DFT results

1. rock-salt BaO (space group Fm-3m), at 1 GPa: DFT-r2SCAN electron effective mass 0.47 mₑ; vs experimental value: BaO (phase not stated) at ambient pressure: electron mass = 0.59 m_e (600 K, Hall mobility)
2. monoclinic Nb₂CoFeS₂ (space group No. 6): DFT-PBE density of states within about 0.2 eV of the Fermi energy 0.874 states/eV per atom, spin polarisation of the electronic states near the Fermi level -10.37 %, largest local magnetic moment (spin contribution) 2.388 Bohr magnetons
3. cubic AlIn₃P₄ (space group No. 215): DFT-PBEsol lowest zone-center optical phonon frequency (negative if imaginary) 61.08 cm^-1, optical birefringence (extraordinary minus ordinary) 0.000
4. H-LaBO₃ (space group No. 11), -2% [001] uniaxial strain: DFT-PBE (remark: without LO-TO splitting) top zone-centre optical mode 1232 cm^-1
5. monoclinic Hg₃S₂Se (space group No. 8): MACE-MPA-0 (machine-learned potential) formation energy per atom -0.2 eV per atom
6. NiSe, sheet, +4% biaxial strain in its plane: PBE+SOC density of states within about 0.2 eV of the Fermi energy 1.089 states/eV per atom
7. zinc-blende BeSe (space group No. 216), under +1.5% shear between [110] and [001]: DFT-PBEsol strain energy 0.793 meV/atom, τ_shear 1.004 GPa
8. rhombohedral PbZnTe₂ (space group No. 166): DFT (LDA) Debye characteristic temperature from elastic data 197.3 K
9. rhombohedral Sc₂Se₂Te (space group No. 160), ε_biax = -1.5% in the (0001) plane: DFT (LDA) strain energy 3.270 meV/atom, average in-plane stress (tensile positive) -1.333 GPa
10. hexagonal Ca₂H₃PO₆ (space group No. 189), +3.6% [0001] uniaxial strain: DFT-PBEsol electron effective mass 0.50 mₑ
11. perovskite SrVO₃, spins antiparallel between neighbouring (110) planes: DFT-PBEsol atomic volume 11 A^3/atom; vs experimental value: SrVO3 (Pm-3m): volume = 11.32 Å³/atom (diffraction)
12. tetragonal ScCu₂ (space group No. 139), at p = 5 GPa: DFT-PBEsol atomic volume 14 A^3/atom
13. trigonal Al₂PAs (space group No. 156), under +3.6% shear between [0001] and [11̄00]: DFT-HSE06 calculated min. direct gap 2.660 eV
14. orthorhombic Ag₂Co₂AlGaO₆ (space group No. 25), ε_biax = +2.4% in the (001) plane: DFT-PBE (remark: not the ground state) d_max from Ga to its first coordination shell 2.021 Å, relative change in the (001) interplanar spacing -2.201 %
15. beta-quartz SiO₂, ε_biax = -3% in the (101̄0) plane: Vashishta (force field) lowest zone-center optical phonon frequency (negative if imaginary) -125.0 cm^-1
16. monoclinic Sb₄AlGaN₆ (space group No. 8): PBE+D4 electron effective mass 1.13 mₑ